Computed values

PBE+D3(BJ) predicts that the Hg2Mg (101) surface (space group I4/mmm) (film thickness 10.5 Å) has an E_vac − E_F of 4.14 eV.

PBE predicts that the (110) surface of L10 FePd (space group P4/mmm) (7.7 Å film) has a density of electronic states g(E) within roughly 0.2 eV on either side of the Fermi level of 0.978 states/eV per atom, a spin polarization ratio near the Fermi energy of -70.00 % and a max. atomic spin moment m_s of 3.139 Bohr magnetons.

Experiment gives La2O3 (P-3m1) a formation enthalpy of -1793.7 kJ/mol (A-type hexagonal). r2SCAN predicts that hexagonal lanthanum(III) oxide (space group P-3m1) has a formation enthalpy of -3.69 eV per atom.

PBE predicts that InN4Sc3 (space group R-3m) has a cell volume per atom of 11.9 Å^3/atom.

SevenNet-0 (machine-learned potential) predicts that the alpha-strontium disilicide (001) surface (film thickness 4.9 Å) has a surface energy per unit area of 0.55 J m⁻².

Experimentally, bulk InS (Pnnm) has a band gap of 1.9 eV (single crystal, 300 K, optical measurements). PBE+D3(BJ) gives a 2D sheet of indium monosulfide (space group P6_3/mmc) (1L) a theoretical band-gap energy of 1.86 eV.

MACE-MPA-0 (machine-learned potential) predicts that the (001) surface of Ti2NbN3 (space group Immm) (4.6 Å film) has a surface energy per unit area of 2.58 J m⁻².

In the lab, Al2O3 (amorphous) shows an electron affinity of 3 eV. r2SCAN gives the aluminium oxide (010) surface (space group Pnnm) (film thickness 9.7 Å) a conduction band minimum below the vacuum level of 4.07 eV.

r2SCAN gives a (101) film of Al2Cu (about 10 Å thick, with Pt for the outermost Cu) an E_vac − E_F of 4.69 eV.

r2SCAN predicts that Sn3SiGe4 (space group P-43m) has a cell volume per atom of 26.7 Å^3/atom.

PBEsol predicts that Zr-site Bi (BiZr) in N3Ti2Zr (space group P-3m1) (1 of 4 replaced) has a density of electronic states g(E) within roughly 0.4 eV on either side of the Fermi level of 0.368 states/eV per atom.

HSEsol predicts that Mn substituting for Sn in NbSnS2 (space group P63/mmc) (1 in 8) has a cell spin magnetic moment of 3.063 Bohr magnetons and a max. atomic spin moment m_s of 4.470 Bohr magnetons.

PBE gives the (11-20) surface of AlBAsSb (space group R3m) (3.9 Å film) a conduction band minimum below the vacuum level of 4.06 eV.

SevenNet-0 (machine-learned potential) gives Sr2Pt3O8 (space group R-3m) an isotropic shear modulus μ (Hill approximation) of 37.68 GPa, a Young's modulus E in the Hill approximation of 102.6 GPa, an elastic stiffness c11 of 196.0 GPa, an elastic stiffness c12 of 116.7 GPa, an elastic stiffness c13 of 87.57 GPa and an elastic stiffness c33 of 151.1 GPa.

LDA gives BrClN2Zr2 (space group R3m) a directionally averaged hole effective mass (harmonic mean) of 0.961 m₀, an isotropic shear modulus μ (Hill approximation) of 27.26 GPa, a Young's modulus E in the Hill approximation of 71.00 GPa, an elastic stiffness c11 of 189.1 GPa and an elastic stiffness c12 of 85.71 GPa.

HSE06 predicts that InLuO8Ta2 (space group P2) has a theoretical band-gap energy of 5.31 eV.

PW91 predicts that HfO4V (space group I-4m2) has a max. atomic spin moment m_s of 0.972 Bohr magnetons.

PBEsol predicts that neutral Pt on the Ti site (PtTi) in half-Heusler PtSnTi (24-atom cell, μ_i = μ_i(pure element)) has a formation energy E_f of 3.37 eV.

PBE predicts that a neutral missing Te atom (VTe) (site 4 of 6) in a sheet of BiSb3Te6 (20 atoms/cell) has a conduction band minimum below the vacuum level of 4.32 eV.

MACE-MPA-0 (machine-learned potential) gives Hf2O6Sn (space group C222) a formation enthalpy of -2.77 eV per atom.

PBE gives the GeNiPdSi (100) surface (space group Pmn2_1) (film thickness 10.0 Å) a density of electronic states g(E) within roughly 0.2 eV on either side of the Fermi level of 0.401 states/eV per atom.

LDA predicts that AlGaN5Sc3 (space group Cmcm) (remark: doubtful: it includes the strain energy of another functional's geometry) has an energy of mixing ΔE_mix (reference states: Sc3Ga2N5 and Sc3Al2N5, both in space group I4/mmm) of -0.697 meV per atom.

r2SCAN gives a neutral Ga interstitial in GaP (space group C2/m) (under -1% of biaxial strain in the (11-20) plane, 36-atom cell, Ga-rich) (remark: doubtful: it includes the strain energy of another functional's geometry) a formation energy E_f of 3.50 eV.

r²SCAN+D3(BJ)+SOC gives CdClMgO5Zn4 (space group P1) (dopants on nearby sites) (remark: doubtful: it includes the strain energy of another functional's geometry) a pair interaction energy E_int (negative values indicate attraction) of 0.584 eV.

PBE predicts that the (0001) surface of InCu3O2 (space group R-3m) (9.8 Å film) has a surface energy per unit area of 0.10 J m⁻².

SevenNet-0 (machine-learned potential) gives the zinc-blende gallium(III) nitride (110) surface (space group F-43m) (film thickness 6.3 Å) a surface energy per unit area of 1.57 J m⁻².

PBEsol+D3 gives neutral In on the As site (InAs) in AsIn4P3 (space group P-43m) (32 atoms/cell) (remark: doubtful: the moment doesn't fit the electron count, so bands are partly filled on this k-mesh) a cell spin magnetic moment of 0.886 Bohr magnetons and a max. atomic spin moment m_s of 0.080 Bohr magnetons.

PBEsol gives the (110) surface of TiVCN (space group P4/mmm) (4.1 Å film) a density of electronic states g(E) within roughly 0.2 eV on either side of the Fermi level of 0.513 states/eV per atom.

PBE gives In-site Ag (AgIn) in Heusler Au2InLu (1 of 8 replaced) a unit-cell parameter a of 6.921 Å, an average bond length at the dopant site (8 nearest neighbors) of 2.983 Å and a per-atom volume change ΔV/V_0 of -0.461 %.

PBE+D3(BJ) gives a 2D sheet of zirconium ditelluride (space group P-3m1) (layer count 3) an average nearest-neighbor distance of 2.884 Å, a thickness d from the bottommost to the topmost atom of 16.81 Å and a mean interlayer spacing ⟨d⟩ of 6.570 Å.

LDA predicts that Sb-site Ge (GeSb) in AlBiGaSb (space group R3m) (1 of 7 replaced) has a theoretical highest occupied to lowest unoccupied eigenvalue gap of 0.000 eV.

MACE-MPA-0 (machine-learned potential) gives a neutral missing Al atom (VAl) (site 3 of 5) in Al4CuTi (space group Cmmm) (24-atom cell, μ_i = μ_i(pure element)) a formation energy E_f of 0.94 eV.